Computed values

crystal & space group & method & remark & mean atomic volume [A^3/atom] & observed \\
\hline
ferroelectric tin thiohypodiphosphate & - & HSE06 & it relaxed far from the starting structure & 25.4 & volume 22.86 Å³/atom (diffraction) \\
BaO5Tm2Zn & Pnma, #62 & B3LYP & - & 13.8 & volume 13.57 Å³/atom (diffraction) \\
Cs2PdSe8 & I41/acd, #142 & vdW-DF3-opt2 & - & 32.4 & - \\
claudetite (arsenic trioxide) & - & BLYP & it relaxed far from the starting structure & 28.2 & volume 16.34 Å³/atom (298 K, diffraction) \\
hP12-tungsten diboride & P63/mmc, #194 & PBEsol & - & 9.1 & volume 8.91 Å³/atom (diffraction) \\
marcasite FeTe2 & Pnnm & r2SCAN0 & - & 24.5 & volume 21.44 Å³/atom (diffraction) \\
B1 iron(II) oxide & - & r2SCAN & - & 9.7 & volume 10.12 Å³/atom (298 K, diffraction) \\
Pd (palladium) & Fm-3m, #225 & BEEF-vdW & - & 15.8 & volume 14.75 Å³/atom (diffraction) \\